Formula, Symmetry, Case, Method, Result, experiment
RaCN2, I4/mcm, (112) surface, r2SCAN meta-GGA, specific surface energy 0.46 J m-2, -
RhBa3As3, "P2_1/m, no. 11", no spin, r2SCAN meta-GGA, E_f -0.99 eV atom⁻¹, -
Cu19Pt6Pd7, "P4/mmm, no. 123", -, r2SCAN meta-GGA, E_f -0.14 eV atom⁻¹, -
TaNb4Fe4As4, I4/m, "double counting: fixed, bands: pbesol, kelvin: 600", "PBEsol+DMFT at 600 K with a fixed double counting, paramagnetic", "DMFT gap in the paramagnetic phase 0.0 eV; DFT+DMFT mass enhancement factor 1.99; linear specific-heat coefficient γ (DMFT, per f.u.) 83.1 mJ/(mol K²); largest long-lived local moment along one axis in paramagnetic DMFT 0.99 μB; maximum instantaneous local moment along a single axis (DMFT) 2.02 μB", -
Nb2Ba2O5, "Cmmm, no. 65", -, r2SCAN meta-GGA, magnetic moment per atom 0.00 μB/atom, -
Zr7B8N3, "R-3m, no. 166", -, r2SCAN meta-GGA, shear elastic modulus 209.5 GPa; elastic modulus 491 GPa, -
ZnAgBSe3, "I2_12_12_1, no. 24", -, r²SCAN+rVV10, mean atomic volume 20.1 Å³/atom, -
IF3, "Pnma, no. 62", -, diffusion Monte Carlo on cohesion (with LDA's fixed nodes), DMC atomization energy per atom 2.17 eV atom⁻¹, -
ScW2Ge, Pmma, -, r2SCAN meta-GGA, magnetic moment per atom 0.00 μB/atom, -
NiRb2Se3, "P2_1/m, no. 11", -, r2SCAN meta-GGA, mean atomic volume 29.9 Å³/atom, -
Ba2V3O3PF18, "R32, no. 155", -, HSE06 hybrid DFT, theoretical Eg (direct) 5.74 eV; crystal density 1.52 g cm⁻³; ΔE vs. competing phases 44 meV atom⁻¹, -
zinc-blende BiIn, -, -, r²SCAN+rVV10, mean atomic volume 37.8 Å³/atom, BiIn (P4/nmm): volume 29.88 Å³/atom (diffraction)